Relaxed structures from a DFT study of Re on Al's site in AlSb (F-43m)

They can include metastable forms and reference structures, such as a clean host or a free molecule. Learned potentials proposed many of the starting structures, and made any amorphous part.

A periodic cell (Al63ReSb64, charge -2), relaxed in r2SCAN+rVV10:
128
Lattice="-12.3163 0 12.3163 0 12.3163 12.3163 -12.3163 12.3163 0" pbc="T T T"
Al -3.064 6.122 3.061
Al -6.163 9.228 3.066
Al -12.299 15.387 3.102
Al -9.166 12.275 3.156
Sb -4.621 4.606 4.614
Sb -7.704 7.688 4.614
Sb -10.783 10.76 4.62
Sb -13.861 13.847 4.611
Al -12.312 12.317 6.147
Al -15.39 15.379 6.15
Al -6.162 6.148 6.156
Al -9.25 9.228 6.157
Sb -7.704 4.606 7.697
Sb -10.777 7.679 7.704
Sb -4.621 7.689 7.694
Sb -13.85 10.775 7.697
Sb -7.699 10.766 7.692
Sb -16.944 13.857 7.697
Sb -10.777 13.859 7.695
Sb -13.861 16.936 7.69
Al -12.319 9.224 9.237
Al -6.163 9.231 9.244
Al -15.402 12.31 9.234
Al -9.235 12.314 9.232
Al -18.489 15.381 9.249
Al -12.317 15.402 9.235
Al -15.389 18.476 9.246
Al -9.256 6.123 9.254
Sb -10.789 4.574 10.782
Sb -13.853 7.681 10.781
Sb -7.705 7.68 10.775
Sb -16.941 10.775 10.782
Sb -10.776 10.769 10.776
Sb -4.615 10.768 10.76
Sb -20.027 13.847 10.776
Sb -13.864 13.859 10.776
Sb -7.693 13.851 10.776
Sb -16.945 16.937 10.775
Sb -10.783 16.95 10.777
Sb -13.866 20.037 10.766
Al -12.313 6.126 12.321
Al -15.399 9.224 12.314
Al -9.233 9.228 12.32
Al -18.488 12.316 12.323
Al -12.321 12.312 12.313
Al -6.136 12.311 12.31
Al -21.539 15.384 12.341
Al -15.402 15.403 12.321
Al -9.238 15.4 12.305
Al -18.459 18.489 12.331
Al -12.32 18.51 12.312
Al -15.357 21.605 12.339
Re -24.502 12.557 12.441
Sb -13.726 23.23 13.679
Sb -13.852 4.574 13.844
Sb -7.703 16.943 13.85
Sb -16.931 7.678 13.857
Sb -10.777 7.687 13.856
Sb -20.019 10.761 13.851
Sb -13.858 10.768 13.856
Sb -7.693 10.779 13.851
Sb -16.941 13.857 13.86
Sb -10.783 13.863 13.851
Sb -4.607 13.853 13.857
Sb -19.999 16.951 13.855
Sb -13.856 16.95 13.85
Sb -16.923 20.039 13.852
Sb -10.78 20.048 13.854
Sb -22.941 13.875 14.021
Al -12.364 21.622 15.335
Al -15.338 24.592 15.335
Al -12.314 9.227 15.399
Al -15.401 12.312 15.399
Al -9.24 12.313 15.392
Al -18.475 15.403 15.408
Al -12.328 15.401 15.396
Al -6.155 15.388 15.374
Al -21.544 18.472 15.405
Al -15.395 18.494 15.395
Al -9.258 18.488 15.374
Al -18.465 21.559 15.399
Sb -13.857 7.678 16.927
Sb -16.942 10.765 16.934
Sb -10.782 10.779 16.938
Sb -13.858 13.851 16.94
Sb -7.698 13.86 16.926
Sb -10.782 16.942 16.931
Sb -16.926 16.952 16.931
Sb -20.009 20.027 16.938
Sb -13.845 20.035 16.921
Sb -16.919 23.112 16.923
Sb -19.973 13.861 16.978
Sb -23.094 16.952 16.951
Al -15.389 9.23 18.467
Al -18.46 12.319 18.489
Al -12.322 12.312 18.495
Al -6.163 12.31 18.47
Al -21.545 15.403 18.475
Al -15.401 15.402 18.474
Al -9.252 15.386 18.473
Al -24.619 18.487 18.492
Al -18.472 18.482 18.478
Al -12.334 18.474 18.471
Al -21.549 21.557 18.482
Al -15.396 21.555 18.465
Sb -13.872 10.767 20.014
Sb -16.953 13.869 19.997
Sb -10.772 13.855 20.021
Sb -13.848 16.921 20.024
Sb -20.019 16.951 20.022
Sb -23.095 20.036 20.025
Sb -16.931 20.022 20.019
Sb -20.027 23.11 20.029
Al -15.422 12.33 21.523
Al -18.475 15.402 21.548
Al -15.4 18.46 21.55
Al -12.364 15.325 21.587
Al -21.554 18.492 21.554
Al -24.61 21.602 21.585
Al -18.487 21.552 21.554
Al -21.614 24.592 21.608
Sb -13.826 13.682 23.116
Sb -16.925 16.92 23.102
Sb -20.031 20.033 23.106
Sb -23.273 23.228 23.214
Al -15.356 15.323 24.581
Al -18.478 18.473 24.615
Al -21.618 21.623 24.585

A periodic cell (Al63ReSb64, charge +2, atomic moments summing to 1.6 μB), relaxed in r2SCAN+rVV10:
128
Lattice="-12.3163 0 12.3163 0 12.3163 12.3163 -12.3163 12.3163 0" pbc="T T T"
Al -6.15 6.159 0.012
Al -9.212 9.212 0.044
Al -3.098 3.097 0.053
Al -3.103 0.043 3.104
Al -6.169 3.098 3.09
Al -0.048 3.099 3.098
Al -9.227 6.16 3.091
Al -3.088 6.175 3.091
Al -12.274 9.213 3.105
Al -6.147 9.237 3.09
Al -9.215 12.27 3.101
Sb -4.618 4.627 4.621
Sb -7.695 7.708 4.621
Sb -10.784 10.782 4.64
Sb -13.856 13.855 4.639
Al -9.229 3.099 6.149
Al -3.088 9.236 6.149
Al -6.158 0.018 6.158
Al -3.085 3.097 6.169
Al -12.308 6.159 6.166
Al -6.157 6.167 6.159
Al -0.008 6.159 6.151
Al -15.39 9.245 6.173
Al -9.227 9.237 6.167
Al -12.316 12.322 6.184
Al -6.157 12.313 6.159
Al -9.239 15.398 6.168
Sb -7.695 4.627 7.697
Sb -10.781 7.708 7.7
Sb -4.618 7.707 7.697
Sb -13.855 10.781 7.71
Sb -7.702 10.792 7.701
Sb -16.927 13.857 7.699
Sb -10.774 13.864 7.705
Sb -13.846 16.94 7.702
Al -9.212 0.042 9.212
Al -12.266 3.097 9.219
Al -6.144 3.095 9.226
Al -15.385 6.169 9.249
Al -9.226 6.175 9.226
Al -3.087 6.156 9.225
Al -18.46 9.246 9.243
Al -12.311 9.248 9.245
Al -6.168 9.236 9.226
Al -0.042 9.213 9.212
Al -15.388 12.326 9.244
Al -9.243 12.322 9.244
Al -3.101 12.269 9.216
Al -12.315 15.397 9.242
Al -6.168 15.397 9.242
Al -9.239 18.467 9.241
Sb -10.777 4.643 10.778
Sb -13.852 7.713 10.78
Sb -7.7 7.708 10.781
Sb -16.922 10.782 10.777
Sb -10.779 10.789 10.782
Sb -4.641 10.781 10.784
Sb -19.992 13.856 10.773
Sb -13.851 13.863 10.78
Sb -7.705 13.864 10.777
Sb -16.927 16.94 10.781
Sb -10.771 16.929 10.777
Sb -13.852 19.995 10.78
Al -9.218 3.098 12.266
Al -12.314 6.184 12.318
Al -6.164 6.156 12.304
Al -15.388 9.249 12.322
Al -9.243 9.248 12.312
Al -3.104 9.212 12.273
Al -18.449 12.322 12.315
Al -12.314 12.328 12.318
Al -6.183 12.321 12.318
Al -15.39 15.396 12.314
Al -9.237 15.399 12.322
Al -12.317 18.45 12.317
Re -12.316 24.623 12.316
Sb -19.991 10.782 13.849
Sb -23.13 13.816 13.819
Sb -13.826 23.122 13.826
Sb -13.854 4.643 13.856
Sb -16.931 7.708 13.853
Sb -10.774 7.712 13.857
Sb -13.851 10.789 13.853
Sb -7.71 10.782 13.857
Sb -16.926 13.864 13.857
Sb -10.777 13.865 13.855
Sb -4.641 13.855 13.86
Sb -20.025 16.928 13.866
Sb -13.858 16.929 13.861
Sb -7.699 16.945 13.854
Sb -16.938 20.015 13.868
Sb -10.782 19.995 13.852
Al -9.24 6.172 15.39
Al -12.319 9.248 15.389
Al -6.169 9.248 15.388
Al -15.388 12.322 15.39
Al -9.242 12.327 15.391
Al -18.464 15.398 15.391
Al -12.312 15.398 15.394
Al -15.393 18.467 15.392
Sb -13.85 7.709 16.933
Sb -16.93 10.792 16.932
Sb -10.774 10.781 16.923
Sb -20.019 13.873 16.929
Sb -13.855 13.864 16.927
Sb -7.703 13.86 16.933
Sb -23.08 16.929 16.924
Sb -16.939 16.944 16.939
Sb -10.782 16.944 16.933
Sb -20.006 20.016 16.934
Sb -13.871 20.016 16.938
Sb -16.933 23.082 16.936
Al -12.315 12.32 18.449
Al -9.239 9.244 18.459
Al -15.392 15.397 18.464
Al -18.47 18.485 18.479
Sb -13.849 10.782 19.993
Sb -16.928 13.873 20.021
Sb -10.774 13.854 19.993
Sb -20.008 16.944 20.011
Sb -13.867 16.927 20.026
Sb -23.078 20.016 20.011
Sb -16.928 20.014 20.022
Sb -20.013 23.081 20.014
Sb -13.818 13.816 23.132
Sb -16.922 16.927 23.085
Sb -20.01 20.016 23.08
Sb -23.123 23.122 23.124

A periodic cell (Al63ReSb64), relaxed in r2SCAN+rVV10:
128
Lattice="-12.3163 0 12.3163 0 12.3163 12.3163 -12.3163 12.3163 0" pbc="T T T"
Al -3.076 3.075 0.017
Al -6.155 6.158 0.009
Al -9.235 9.236 0.015
Al -3.081 0.001 3.078
Al -6.162 3.078 3.088
Al -0.012 3.075 3.074
Al -9.237 6.158 3.087
Al -3.083 6.165 3.081
Al -12.303 9.235 3.08
Sb -4.622 4.626 4.618
Sb -7.698 7.707 4.617
Sb -10.769 10.783 4.614
Sb -13.86 13.854 4.62
Al -9.233 3.08 6.165
Al -3.086 3.079 6.152
Al -12.312 6.16 6.165
Al -6.159 6.167 6.157
Al -0.005 6.158 6.153
Al -15.391 9.235 6.162
Al -9.237 9.243 6.157
Al -3.084 9.24 6.154
Al -12.312 12.318 6.154
Sb -7.692 4.624 7.698
Sb -10.773 7.704 7.7
Sb -4.621 7.705 7.697
Sb -13.849 10.779 7.695
Sb -7.7 10.785 7.697
Sb -16.933 13.849 7.692
Sb -10.775 13.86 7.692
Sb -13.86 16.932 7.688
Al -9.238 0.002 9.238
Al -12.304 3.075 9.244
Al -6.153 3.076 9.23
Al -15.391 6.158 9.245
Al -9.233 6.163 9.235
Al -3.08 6.157 9.228
Al -18.469 9.236 9.243
Al -12.312 9.243 9.24
Al -6.164 9.24 9.235
Al -0.015 9.236 9.235
Al -15.388 12.318 9.234
Al -9.237 12.325 9.237
Al -3.08 12.31 9.245
Al -12.315 15.399 9.23
Sb -10.772 4.628 10.775
Sb -13.849 7.702 10.779
Sb -7.701 7.705 10.778
Sb -16.925 10.779 10.774
Sb -10.775 10.787 10.778
Sb -4.632 10.78 10.777
Sb -20.006 13.854 10.77
Sb -13.854 13.865 10.773
Sb -7.699 13.864 10.779
Sb -16.936 16.938 10.768
Sb -10.773 16.932 10.772
Sb -13.857 20.003 10.774
Al -9.238 3.073 12.302
Al -12.313 6.162 12.318
Al -6.161 6.158 12.308
Al -15.388 9.242 12.317
Al -9.238 9.245 12.318
Al -3.082 9.235 12.3
Al -18.466 12.318 12.312
Al -12.315 12.327 12.317
Al -6.165 12.32 12.32
Al -15.395 15.403 12.313
Al -9.235 15.402 12.321
Al -12.315 18.466 12.315
Re -12.319 24.616 12.314
Sb -23.139 13.811 13.807
Sb -13.819 23.122 13.817
Sb -13.857 4.63 13.858
Sb -16.932 7.706 13.855
Sb -10.776 7.705 13.856
Sb -20.004 10.782 13.853
Sb -13.853 10.787 13.857
Sb -7.702 10.783 13.862
Sb -16.932 13.863 13.853
Sb -10.776 13.864 13.86
Sb -4.627 13.855 13.863
Sb -20.018 16.932 13.851
Sb -13.856 16.935 13.86
Sb -7.696 16.938 13.865
Sb -16.936 20.015 13.853
Sb -10.775 20.004 13.857
Al -9.24 6.157 15.388
Al -18.472 9.242 15.396
Al -12.316 9.243 15.395
Al -6.162 9.235 15.391
Al -21.551 12.314 15.387
Al -15.394 12.326 15.395
Al -9.242 12.32 15.402
Al -18.472 15.401 15.392
Al -12.316 15.4 15.402
Al -15.396 18.478 15.394
Sb -13.857 7.704 16.932
Sb -16.934 10.786 16.933
Sb -10.781 10.78 16.941
Sb -20.015 13.865 16.931
Sb -13.857 13.863 16.939
Sb -7.699 13.852 16.944
Sb -23.094 16.934 16.927
Sb -16.937 16.942 16.936
Sb -10.774 16.935 16.945
Sb -20.017 20.011 16.93
Sb -13.855 20.014 16.934
Sb -16.932 23.08 16.932
Al -9.24 9.234 18.472
Al -18.474 12.321 18.475
Al -12.322 12.318 18.478
Al -21.553 15.403 18.473
Al -15.396 15.403 18.476
Al -18.473 18.482 18.475
Al -18.475 24.623 18.475
Sb -13.867 10.778 20.011
Sb -16.931 13.863 20.02
Sb -10.775 13.854 20.011
Sb -20.012 16.942 20.013
Sb -13.854 16.933 20.022
Sb -23.095 20.014 20.014
Sb -16.93 20.012 20.019
Sb -20.017 23.08 20.019
Al -18.475 15.402 21.556
Al -21.553 18.478 21.554
Sb -13.812 13.813 23.14
Sb -16.929 16.932 23.099
Sb -20.013 20.015 23.097
Sb -23.132 23.122 23.132

A periodic cell (Al63ReSb64, charge -2), relaxed in r2SCAN+rVV10:
128
Lattice="-12.3163 0 12.3163 0 12.3163 12.3163 -12.3163 12.3163 0" pbc="T T T"
Al -3.067 6.126 3.062
Al -6.166 9.229 3.068
Al -9.201 12.304 3.119
Al -12.317 15.411 3.113
Sb -4.62 4.602 4.612
Sb -7.702 7.685 4.615
Sb -10.779 10.765 4.612
Sb -13.859 13.841 4.611
Al -15.391 15.377 6.149
Al -6.161 6.143 6.156
Al -9.249 9.229 6.152
Al -3.075 9.227 6.151
Al -12.306 12.319 6.151
Al -6.143 12.315 6.174
Sb -7.704 4.603 7.696
Sb -10.777 7.68 7.699
Sb -4.622 7.687 7.694
Sb -13.847 10.774 7.695
Sb -7.702 10.764 7.692
Sb -16.946 13.851 7.695
Sb -10.773 13.865 7.699
Sb -13.864 16.935 7.69
Al -9.255 6.126 9.249
Al -12.319 9.223 9.237
Al -6.163 9.23 9.241
Al -15.401 12.308 9.233
Al -9.234 12.315 9.233
Al -18.488 15.38 9.249
Al -12.32 15.405 9.236
Al -15.389 18.478 9.246
Sb -10.788 4.583 10.779
Sb -13.853 7.679 10.781
Sb -7.704 7.68 10.773
Sb -16.942 10.775 10.785
Sb -10.776 10.768 10.774
Sb -4.612 10.767 10.758
Sb -20.027 13.841 10.777
Sb -13.866 13.859 10.774
Sb -7.69 13.852 10.774
Sb -16.945 16.937 10.775
Sb -10.783 16.95 10.777
Sb -13.864 20.038 10.767
Al -12.312 6.13 12.322
Al -15.399 9.224 12.314
Al -9.232 9.229 12.318
Al -18.486 12.318 12.329
Al -12.324 12.312 12.311
Al -6.134 12.313 12.308
Al -21.532 15.406 12.32
Al -15.402 15.404 12.321
Al -9.239 15.398 12.303
Al -18.465 18.486 12.332
Al -12.323 18.507 12.311
Al -15.377 21.586 12.337
Re -24.467 12.49 12.483
Sb -13.76 23.197 13.687
Sb -13.852 4.582 13.847
Sb -7.69 10.778 13.847
Sb -10.784 13.859 13.848
Sb -7.705 16.941 13.847
Sb -16.935 7.68 13.857
Sb -10.775 7.686 13.856
Sb -20.024 10.765 13.856
Sb -13.859 10.767 13.856
Sb -16.937 13.86 13.866
Sb -4.601 13.855 13.851
Sb -19.994 16.949 13.857
Sb -13.856 16.95 13.851
Sb -16.933 20.026 13.851
Sb -10.783 20.042 13.852
Sb -22.975 13.959 13.986
Al -12.36 21.619 15.335
Al -15.342 24.593 15.336
Al -12.315 9.227 15.399
Al -15.399 12.312 15.403
Al -9.243 12.31 15.387
Al -18.474 15.407 15.41
Al -12.329 15.399 15.394
Al -6.156 15.385 15.372
Al -21.543 18.471 15.405
Al -15.396 18.494 15.394
Al -9.255 18.487 15.376
Al -18.466 21.56 15.398
Sb -13.859 7.678 16.928
Sb -16.941 10.762 16.932
Sb -10.786 10.779 16.938
Sb -13.858 13.854 16.942
Sb -7.704 13.856 16.922
Sb -10.784 16.941 16.927
Sb -16.926 16.953 16.936
Sb -20.012 20.029 16.936
Sb -13.844 20.037 16.916
Sb -16.919 23.111 16.918
Sb -19.985 13.854 16.964
Sb -23.089 16.954 16.958
Al -9.237 9.244 18.482
Al -12.324 12.313 18.496
Al -6.168 12.307 18.467
Al -21.541 15.407 18.477
Al -15.4 15.406 18.475
Al -9.255 15.384 18.471
Al -24.622 18.485 18.489
Al -18.471 18.489 18.478
Al -12.335 18.475 18.469
Al -15.395 21.559 18.462
Sb -13.874 10.765 20.016
Sb -16.935 13.865 20.014
Sb -10.779 13.857 20.027
Sb -13.845 16.917 20.025
Sb -20.012 16.951 20.023
Sb -23.099 20.028 20.017
Sb -16.928 20.025 20.021
Sb -20.033 23.111 20.031
Al -15.382 12.34 21.562
Al -12.368 15.33 21.603
Al -18.473 15.407 21.552
Al -21.555 18.495 21.554
Al -15.399 18.459 21.551
Al -24.613 21.587 21.57
Al -18.488 21.558 21.553
Al -21.616 24.596 21.605
Sb -16.922 16.918 23.106
Sb -20.034 20.039 23.107
Sb -13.762 13.677 23.18
Sb -23.265 23.198 23.186
Al -15.34 15.329 24.579
Al -18.481 18.476 24.614
Al -21.618 21.62 24.59

A periodic cell (Al63ReSb64, charge -1, atomic moments summing to 0.6 μB), relaxed in r2SCAN+rVV10:
128
Lattice="-12.3163 0 12.3163 0 12.3163 12.3163 -12.3163 12.3163 0" pbc="T T T"
Al -6.153 9.226 3.074
Al -12.326 9.277 3.063
Al -9.19 12.308 3.13
Sb -4.616 4.61 4.612
Sb -7.697 7.692 4.621
Sb -10.766 10.775 4.632
Sb -13.852 13.861 4.616
Al -6.16 6.145 6.156
Al -15.39 9.243 6.157
Al -9.242 9.227 6.166
Al -18.469 12.319 6.163
Al -12.31 12.323 6.154
Al -6.154 12.312 6.162
Al -15.385 15.394 6.155
Sb -7.704 4.609 7.699
Sb -10.778 7.686 7.71
Sb -4.625 7.694 7.69
Sb -13.85 10.785 7.701
Sb -7.701 10.77 7.7
Sb -16.932 13.867 7.702
Sb -10.774 13.866 7.7
Sb -13.856 16.948 7.697
Al -3.074 6.173 9.242
Al -18.475 9.243 9.243
Al -12.319 9.233 9.24
Al -6.164 9.228 9.24
Al -15.393 12.321 9.24
Al -9.238 12.318 9.238
Al -3.118 12.308 9.192
Al -18.479 15.393 9.248
Al -12.313 15.408 9.237
Al -9.251 6.131 9.251
Sb -10.782 4.584 10.786
Sb -13.852 7.688 10.781
Sb -7.706 7.684 10.776
Sb -16.932 10.785 10.784
Sb -10.777 10.774 10.782
Sb -4.625 10.773 10.764
Sb -20.017 13.859 10.783
Sb -13.853 13.868 10.779
Sb -7.7 13.866 10.773
Sb -16.934 16.947 10.775
Sb -10.779 16.954 10.779
Sb -13.859 20.038 10.772
Re -12.316 0.119 12.317
Al -12.316 6.134 12.316
Al -15.393 9.233 12.314
Al -9.237 9.229 12.319
Al -21.574 9.276 12.308
Al -3.051 9.283 12.327
Al -18.48 12.32 12.325
Al -12.314 12.322 12.318
Al -6.156 12.316 12.304
Al -15.395 15.408 12.319
Al -9.237 15.408 12.312
Al -3.07 15.358 12.298
Al -18.467 18.484 12.325
Al -12.318 18.503 12.315
Al -21.56 15.368 12.35
Sb -7.699 10.78 13.848
Sb -13.759 23.182 13.774
Sb -13.846 4.584 13.851
Sb -16.924 7.686 13.855
Sb -10.777 7.685 13.854
Sb -20.005 10.774 13.869
Sb -13.85 10.775 13.854
Sb -23.06 13.768 13.894
Sb -4.624 13.849 13.855
Sb -16.933 13.866 13.858
Sb -10.775 13.869 13.856
Sb -20.006 16.94 13.86
Sb -7.698 16.946 13.857
Sb -13.854 16.953 13.854
Sb -16.923 20.036 13.85
Sb -10.776 20.037 13.859
Al -15.381 6.132 15.381
Al -12.312 9.23 15.393
Al -6.152 9.247 15.394
Al -15.395 12.317 15.394
Al -9.234 12.32 15.393
Al -24.6 15.37 15.392
Al -18.468 15.403 15.407
Al -12.319 15.408 15.395
Al -6.157 15.391 15.384
Al -21.545 18.476 15.403
Al -15.393 18.493 15.397
Al -9.247 18.486 15.387
Al -15.365 24.625 15.368
Sb -13.854 7.685 16.925
Sb -16.934 10.77 16.93
Sb -10.78 10.783 16.928
Sb -13.858 13.866 16.931
Sb -7.691 13.858 16.936
Sb -23.088 16.942 16.943
Sb -10.776 16.944 16.937
Sb -16.928 16.954 16.937
Sb -20.01 20.03 16.937
Sb -13.848 20.031 16.931
Sb -16.923 23.106 16.93
Sb -19.984 13.865 16.964
Al -15.392 9.229 18.465
Al -9.237 9.248 18.478
Al -12.324 12.316 18.474
Al -21.542 15.403 18.48
Al -15.399 15.403 18.476
Al -9.246 15.387 18.474
Al -24.622 18.485 18.482
Al -18.47 18.489 18.478
Al -12.325 18.478 18.475
Sb -13.865 10.771 20.001
Sb -10.774 13.847 20.01
Sb -16.956 13.865 19.993
Sb -13.85 16.93 20.019
Sb -20.012 16.955 20.02
Sb -23.097 20.037 20.024
Sb -16.928 20.026 20.021
Sb -20.018 23.106 20.025
Al -18.472 15.403 21.549
Al -12.305 9.282 21.579
Al -12.333 15.359 21.56
Al -21.552 18.494 21.555
Al -15.395 18.467 21.553
Al -21.58 24.623 21.586
Sb -13.885 13.777 23.06
Sb -16.929 16.93 23.099
Sb -20.019 20.031 23.102
Sb -23.178 23.181 23.188
Al -18.474 18.478 24.624

A periodic cell (Al63ReSb64, charge +1, atomic moments summing to 0.8 μB), relaxed in r2SCAN+rVV10:
128
Lattice="-12.3163 0 12.3163 0 12.3163 12.3163 -12.3163 12.3163 0" pbc="T T T"
Al -3.081 3.082 0.033
Al -9.22 9.221 0.023
Al -3.089 0.019 3.09
Al -6.157 3.088 3.089
Al -0.033 3.082 3.087
Al -9.227 6.158 3.086
Al -3.083 6.168 3.089
Al -12.288 9.225 3.086
Al -6.152 9.238 3.087
Al -9.229 12.289 3.088
Sb -4.615 4.625 4.625
Sb -7.697 7.707 4.622
Sb -10.781 10.778 4.632
Sb -13.859 13.851 4.634
Al -9.231 3.085 6.149
Al -6.157 0.007 6.157
Al -3.081 3.087 6.167
Al -12.308 6.156 6.157
Al -6.157 6.166 6.159
Al -0.007 6.157 6.159
Al -15.389 9.237 6.163
Al -9.232 9.239 6.166
Al -3.085 9.239 6.152
Al -12.316 12.317 6.174
Al -6.159 12.319 6.158
Al -9.24 15.397 6.168
Sb -7.698 4.624 7.692
Sb -10.781 7.706 7.698
Sb -4.619 7.707 7.698
Sb -13.856 10.776 7.705
Sb -7.7 10.79 7.7
Sb -16.929 13.853 7.7
Sb -10.776 13.858 7.707
Sb -13.852 16.934 7.706
Al -9.226 0.018 9.225
Al -12.285 3.081 9.228
Al -6.154 3.087 9.226
Al -15.384 6.158 9.243
Al -9.233 6.167 9.228
Al -3.087 6.157 9.23
Al -18.462 9.236 9.234
Al -12.313 9.244 9.244
Al -6.166 9.239 9.229
Al -0.031 9.225 9.229
Al -15.391 12.318 9.242
Al -9.236 12.324 9.247
Al -3.088 12.29 9.228
Al -12.318 15.391 9.245
Al -6.16 15.395 9.244
Al -9.239 18.469 9.244
Sb -10.778 4.633 10.774
Sb -13.854 7.707 10.779
Sb -7.703 7.706 10.776
Sb -16.926 10.773 10.774
Sb -10.777 10.787 10.78
Sb -4.633 10.777 10.78
Sb -20.001 13.853 10.77
Sb -13.858 13.857 10.784
Sb -7.696 13.861 10.786
Sb -16.942 16.941 10.775
Sb -10.774 16.927 10.78
Sb -13.858 19.999 10.781
Al -9.236 3.079 12.284
Al -18.461 6.157 12.326
Al -12.316 6.171 12.316
Al -6.17 6.157 12.309
Al -15.389 9.244 12.321
Al -9.242 9.244 12.315
Al -3.095 9.223 12.295
Al -18.462 12.315 12.31
Al -12.313 12.324 12.319
Al -6.17 12.313 12.324
Al -15.401 15.399 12.31
Al -9.23 15.4 12.323
Al -12.317 18.459 12.317
Re -12.316 24.626 12.313
Sb -23.137 13.806 13.815
Sb -16.937 13.862 13.849
Sb -13.819 23.132 13.814
Sb -13.855 4.635 13.858
Sb -16.929 7.707 13.858
Sb -10.778 7.706 13.854
Sb -19.999 10.778 13.853
Sb -13.853 10.787 13.855
Sb -7.702 10.77 13.862
Sb -10.768 13.859 13.854
Sb -4.631 13.854 13.861
Sb -20.029 16.926 13.857
Sb -13.859 16.926 13.854
Sb -7.689 16.94 13.859
Sb -16.942 20.01 13.864
Sb -10.774 19.998 13.853
Al -9.248 6.158 15.391
Al -12.319 9.243 15.39
Al -6.167 9.232 15.401
Al -15.398 12.323 15.387
Al -9.238 12.316 15.392
Al -18.476 15.395 15.389
Al -12.314 15.391 15.389
Al -15.397 18.464 15.392
Sb -13.852 7.706 16.936
Sb -16.933 10.79 16.933
Sb -10.775 10.775 16.927
Sb -20.022 13.865 16.931
Sb -13.857 13.857 16.925
Sb -7.698 13.854 16.929
Sb -23.093 16.924 16.93
Sb -16.944 16.934 16.935
Sb -10.777 16.933 16.927
Sb -20.021 20.003 16.938
Sb -13.862 20.013 16.927
Sb -16.933 23.082 16.934
Al -9.243 9.236 18.469
Al -12.315 12.317 18.457
Al -15.393 15.395 18.464
Al -18.476 18.474 18.477
Sb -13.852 10.779 20
Sb -16.929 13.866 20.018
Sb -10.772 13.851 19.998
Sb -20.01 16.937 20.02
Sb -13.857 16.924 20.018
Sb -23.088 20.015 20.022
Sb -16.926 20.004 20.013
Sb -20.014 23.082 20.013
Sb -13.816 13.808 23.136
Sb -16.921 16.926 23.092
Sb -20.004 20.011 23.086
Sb -23.129 23.128 23.135

A periodic cell (Al26ReSb27, charge -1, atomic moments summing to 0.7 μB), relaxed in r2SCAN+rVV10 with forces of up to 0.16 eV/Å left:
54
Lattice="9.2372 0 -9.2372 0 9.2372 -9.2372 9.2372 9.2372 0" pbc="T T T"
Al 12.417 12.514 -18.363
Sb 10.757 10.875 -17.041
Sb 17.257 17.09 -16.999
Sb 14.03 14.022 -16.902
Al 12.19 9.3 -15.465
Al 15.501 12.466 -15.296
Al 18.388 15.321 -15.266
Sb 13.731 10.895 -14.009
Sb 10.761 7.715 -13.853
Sb 10.757 13.943 -13.916
Sb 14.021 16.929 -13.941
Sb 7.693 10.837 -13.848
Sb 17.149 13.635 -13.556
Al 12.25 12.364 -12.36
Al 15.48 15.327 -12.38
Al 12.426 18.403 -12.423
Al 12.279 6.141 -12.303
Al 9.211 9.249 -12.319
Sb 10.739 4.59 -10.774
Sb 7.649 7.732 -10.776
Sb 13.827 7.714 -10.781
Sb 16.459 10.608 -10.786
Sb 4.552 10.842 -10.784
Sb 10.74 10.821 -10.796
Sb 7.688 13.911 -10.787
Sb 13.733 13.98 -10.841
Sb 10.673 17.109 -10.842
Re 9.147 0.378 -9.521
Al 9.212 6.173 -9.261
Al 12.285 9.281 -9.262
Al 12.159 15.495 -9.271
Al 15.547 6.355 -9.218
Al 6.107 9.298 -9.243
Al 9.211 12.353 -9.232
Al 15.211 12.445 -9.239
Sb 7.644 4.644 -7.738
Sb 10.756 7.728 -7.722
Sb 4.524 7.756 -7.741
Sb 7.662 10.828 -7.685
Sb 13.801 10.809 -7.675
Sb 10.732 13.884 -7.664
Al 6.273 0.047 -6.262
Al 9.21 3.122 -6.186
Al 6.083 6.198 -6.236
Al 12.359 6.233 -6.192
Al 9.217 9.271 -6.165
Al 3.022 3.102 -6.098
Sb 7.636 7.712 -4.69
Sb 4.604 4.662 -4.632
Sb 10.773 10.743 -4.558
Al 5.91 9.207 -3.344
Al 6.13 3.125 -3.072
Al 9.198 6.215 -3.111
Al 0.869 1.971 -1.962

A periodic cell (Al26ReSb27, charge +2, net moment 2 μB), relaxed in HSE06:
54
Lattice="9.2372 0 -9.2372 0 9.2372 -9.2372 9.2372 9.2372 0" pbc="T T T"
Sb 10.707 10.73 -17.013
Sb 13.846 13.845 -16.928
Sb 16.922 16.943 -16.922
Sb 13.854 10.8 -13.856
Sb 10.783 13.846 -13.864
Sb 13.856 16.921 -13.856
Sb 10.78 7.713 -13.84
Sb 7.71 10.777 -13.827
Sb 16.93 13.848 -13.847
Al 6.171 6.163 -12.303
Al 9.243 9.234 -12.294
Al 12.309 12.313 -12.308
Sb 10.774 4.652 -10.775
Sb 7.698 7.701 -10.776
Sb 13.841 7.71 -10.779
Sb 4.65 10.777 -10.766
Sb 10.78 10.784 -10.778
Sb 7.706 13.842 -10.77
Sb 13.864 13.847 -10.781
Sb 10.796 16.945 -10.782
Sb 16.995 10.746 -10.708
Al 6.145 3.101 -9.164
Al 3.115 6.135 -9.171
Al 9.237 6.181 -9.236
Al 6.18 9.234 -9.23
Al 12.295 9.232 -9.243
Al 9.237 12.298 -9.237
Re 9.229 18.385 -9.244
Sb 7.702 4.652 -7.697
Sb 4.637 7.712 -7.691
Sb 10.777 7.7 -7.696
Sb 7.695 10.784 -7.694
Sb 13.825 10.773 -7.705
Sb 10.769 13.839 -7.702
Al 3.08 3.09 -6.153
Al 12.304 6.161 -6.169
Al 9.23 9.232 -6.177
Al 6.166 12.312 -6.164
Al 6.127 0.081 -6.122
Al 9.179 3.096 -6.149
Al 0.059 6.136 -6.124
Al 6.15 6.161 -6.144
Al 3.09 9.213 -6.147
Sb 4.618 4.62 -4.619
Sb 7.697 7.71 -4.628
Sb 10.765 10.773 -4.645
Al 3.115 0.081 -3.11
Al 0.064 3.099 -3.089
Al 6.158 3.093 -3.083
Al 9.187 6.135 -3.108
Al 3.09 6.161 -3.09
Al 6.145 9.214 -3.09
Al 3.09 3.098 -0.067
Al 6.125 6.133 -0.058
